Computed values

Compound  Symmetry  System  Functional  Remark  Result  experiment
CoGaGe  P4/nmm  -  LDA  doubtful  bulk modulus 152 GPa  -
ordered Sr0.5Ca0.5ZrO3  Pmn21  -  r2SCAN  -  formation energy -3.64 eV/atom  -
La2GaTe  R-3m  -  PBEsol  -  calculated band gap 0.00 eV  -
Mg4PdRh  Cmmm  -  PBEsol  -  formation energy -0.43 eV/atom  -
VTe2  R3m  at 1 GPa  rev-vdW-DF2  -  volume 24.3 Å³/atom  VTe2 (C2/m) at ambient pressure: volume 24.47 Å³/atom (diffraction)
Ti2SnN  P63/mmc  +2% (0001) biaxial strain, out-of-plane dimension fixed  PET-MAD-S 1.6 (machine-learned potential)  -  energy relative to the unstrained cell 9.822 meV/atom; mean in-plane stress, positive in tension 5.232 GPa  -
ordered RbMo0.5W0.5Cl6  R-3m  +4.5% (0001) biaxial strain, out-of-plane dimension fixed  PBEsol  doubtful: the average over energy may be far from the value at the Fermi level itself, and can even change the other way  density of states within about 0.4 eV of the Fermi level 0.565 states/eV per atom  -
Ag2Cu7  Immm  -  PBEsol  -  lowest optical phonon at the zone centre (negative if imaginary) 58.72 cm⁻¹  -
LiAgF2  Pmma  -  r2SCAN  -  volume 13.1 Å³/atom  -
HfAu4Zn  F-43m  -  PBEsol  -  density of states within about 0.2 eV of the Fermi level 0.422 states/eV per atom; shear modulus (Hill average) 32.34 GPa; Young's modulus (Hill average) 90.78 GPa; elastic constant C11 176.7 GPa; elastic constant C12 146.6 GPa; elastic constant C44 53.65 GPa  -
RhGa  P213  -  PET-MAD-S 1.6 (machine-learned potential)  -  volume 14.1 Å³/atom  RhGa (Pm-3m): volume 13.55 Å³/atom (diffraction)
Fe5Al3  Cmmm  under uniaxial strain of -0.75% in the [001] direction  r2SCAN  doubtful: it relaxed to a cell whose proportions differ from the given one's by over 8%  volume 12.4 Å³/atom  -
MoAlF6  Fm-3m  -  r2SCAN  -  formation energy -3.22 eV/atom  -
SnZrO3  P4mm  under uniaxial strain of +0.5% in the [110] direction  r2SCAN  -  mean electron effective mass 0.34 m_e  -
LaCdIn2Al4  P4/mmm  +3% uniaxial strain along [110]  LDA  -  density of states within about 0.2 eV of the Fermi level 0.362 states/eV per atom; energy relative to the unstrained cell 2.767 meV/atom; uniaxial stress, positive in tension 1.306 GPa  -
Cs2Au2HfSe4  C222  -  r2SCAN  -  mean electron effective mass 0.27 m_e  -